Computed values

LDA predicts that ordered MgGeSe1.5Te1.5 [Cm] has a N(E) within ~0.2 eV of EF of 0.159 states/eV per atom. GFN1-xTB (tight binding) predicts that Bi8Te3 [R-3m] (at 4 GPa) has an average volume per atom of 30.8 Å³ per atom. TASK gives ordered GaTe0.5Se0.5 [P63mc] a directionally averaged hole effective mass (harmonic mean) of 0.360 m0. GFN1-xTB (tight binding) predicts that guanajuatite (Bi2Se3) (biaxial ε∥ = -1.5%, (001) plane) (remark: doubtful: it relaxed to a cell whose proportions differ from the given one's by over 8%) has an average volume per atom of 24.8 Å³ per atom. Experiment gives unstrained Bi2Se3 (Pnma) a volume of 28.11 Å³/atom (diffraction). rev-vdW-DF2 predicts that ordered GaTe0.5S0.5 [P-6m2] (P3m1 configuration, 0% heteroatomic pairs) has an average volume per atom of 26.1 Å³ per atom. HSE06 predicts that ordered CaMg0.25Zn0.75Ge [Imm2] has a N(E) within ~0.4 eV of EF of 0.085 states/eV per atom. PET-OMat-S (machine-learned potential) gives Ir8Ge [I4/mmm] an elastic stiffness c44 of 130.1 GPa, a ν (Hill average) of 0.357, a longitudinal sound speed in the polycrystalline material of 4.502 km/s, a vt (polycrystal) of 2.120 km/s and a Debye temperature from elastic constants of 290.5 K. HSE06 gives BaGa2B2O7 [Cmcm] (-4.5% biaxial strain in the (001) plane, other dimensions held) an average distance from each atom to its closest neighbor of 1.608 Å, a minimum first-shell distance around Ba of 2.581 Å and a largest Ba–ligand distance in the first coordination shell of 2.628 Å. MACE-MPA-0 (machine-learned potential) gives ordered Au2Te0.5Se2.5 [I4/m] a Hill shear modulus of 24.17 GPa, a Young's modulus E in the Hill approximation of 66.07 GPa, an elastic stiffness c11 of 131.9 GPa, an elastic stiffness c12 of 65.14 GPa, an elastic stiffness c13 of 53.94 GPa and an elastic stiffness c33 of 134.7 GPa. MACE-MPA-0 (machine-learned potential) predicts that UCo2Si2 [Fmmm] has an average volume per atom of 14.6 Å³ per atom. PBEsol gives NiCo2CuSn4 [C2/m] (remark: without LO-TO splitting) a highest phonon wavenumber at q = 0 (without LO–TO splitting) of 251 1/cm. HSE06 predicts that Zr2CrAg [P4/mmm] has a N(E) within ~0.2 eV of EF of 0.629 states/eV per atom and a mean Fermi speed of 5.391 10⁵ m/s. PBEsol predicts that ordered Ga0.2Al0.8As0.2Sb0.8 [Imm2] (at 1 gigapascals) has a calculated band gap Eg of 0.59 eV. rev-vdW-DF2 gives ordered Sb2SSe1.5Te0.5 [Pm] (remark: doubtful) a n(193 nm) of 1.079. PET-MAD-S 1.6 (machine-learned potential) predicts that Hf5Zn2Al [I4/mmm] has a Hill shear modulus of 47.36 GPa, a Young's modulus E in the Hill approximation of 123.8 GPa, an elastic stiffness c11 of 139.5 GPa, an elastic stiffness c12 of 85.27 GPa, an elastic stiffness c13 of 93.13 GPa and an elastic stiffness c33 of 141.6 GPa. r²SCAN gives Mg2SnCdSe4 [C2/m] a crystal density of 5.400 g/cm³, an average distance from each atom to its closest neighbor of 2.784 Å, a cell parameter a of 13.41 Å, a b-axis length of 4.009 Å, a cell parameter along the c axis of 6.916 Å and a β angle of the conventional unit cell of 99.89 °. r²SCAN predicts that ZrTi2VC4 [C2/m] (biaxial ε∥ = -1.2%, (001) plane) has a cell parameter a of 10.16 Å, a b-axis length of 3.071 Å, a cell parameter along the c axis of 5.419 Å, a crystal density of 5.702 g/cm³, an average distance from each atom to its closest neighbor of 2.140 Å and a minimum first-shell distance around C of 2.120 Å. PET-OMat-S+D3(BJ) (machine-learned potential) gives BaPdCl6 [R-3m] an elastic stiffness c44 of 17.16 GPa, a ν (Hill average) of 0.319, a longitudinal sound speed in the polycrystalline material of 3.323 km/s, a vt (polycrystal) of 1.715 km/s and a Debye temperature from elastic constants of 194.9 K. PET-OMat-S (machine-learned potential) gives W2RuAg [P4/mmm] (remark: without LO-TO splitting) a highest phonon wavenumber at q = 0 (without LO–TO splitting) of 221 1/cm. PBEsol gives NbPdSi [Pnma] ([100] axis strained uniaxially by -1%) an average volume per atom of 14.8 Å³ per atom. PBEsol gives hcp Ni ([0001] axis strained uniaxially by -1.5%) a cell parameter a of 2.457 Å, a cell parameter along the c axis of 3.954 Å, a crystal density of 9.429 g/cm³, an average distance from each atom to its closest neighbor of 2.433 Å, a minimum first-shell distance around Ni of 2.433 Å and a largest Ni–ligand distance in the first coordination shell of 2.457 Å. Experimentally, unstrained Ni (fcc, Fm-3m) has a density of 8.91 g/cm³ (298 K). Experimentally, unstrained Ni (hexagonal, P63/mmc) has a = 2.5, c = 4.09 Å (condensed from nickel vapour). PBEsol gives MgTi2Pt9 [P4/mmm] an average volume per atom of 14.8 Å³ per atom. rev-vdW-DF2 predicts that HfTi3MoS10 [P3m1] (on the lattice of HfTi3MoSe10) has an average distance from each atom to its closest neighbor of 2.477 Å and an avg. NN distance at the S site (3 neighbors) of 2.477 Å. WC gives BaLuLiTe3 [P21/m] an electron effective mass m* of 0.37 m0. r²SCAN predicts that ordered CaS0.8Se0.2 [C2/m] (+1.5% [001]/[010] shear strain) has a calculated band gap Eg of 2.66 eV. r²SCAN+D3(BJ) predicts that NbSn2Se2S4 [C2/m] (+0.75% biaxial strain in the (001) plane) has a largest S–ligand distance in the first coordination shell of 2.629 Å and an out-of-plane strain normal to (001) of -0.366 %. r²SCAN gives SrAs2Se3S [P1] (P1 order with 54% unlike pairs) an average volume per atom of 28.9 Å³ per atom. r²SCAN gives AuVO3 [R-3] a threshold energy for strong absorption (10 per micrometer) of 1.483 eV, a reflectivity R(λ = 589 nm) of 38.66 %, a n(589 nm) of 3.639, an extinction coefficient κ (λ = 589 nm) of 1.486, a n(193 nm) of 1.830 and an extinction coefficient κ (λ = 193 nm) of 1.079. PET-OMat-S (machine-learned potential) predicts that ordered CdHf0.5Ti0.5O3 [R3] ([0001] axis strained uniaxially by -3%) has an elastic strain energy of 5.081 meV per atom and a σ (uniaxial, tension positive) of -4.325 GPa. r²SCAN predicts that ordered Cd0.5Zn0.5SiO3 [P3m1] has a cell parameter a of 3.160 Å, a cell parameter along the c axis of 11.86 Å, a crystal density of 5.340 g/cm³ and an average distance from each atom to its closest neighbor of 1.796 Å. vdW-DF-C09 gives ordered Mg0.6Hg0.2Zn0.2Se [R3m] a directionally averaged hole effective mass (harmonic mean) of 0.311 m0. HSE06 predicts that Ga5AlAs4Sb2 [P3m1] has a calculated band gap Eg of 0.37 eV.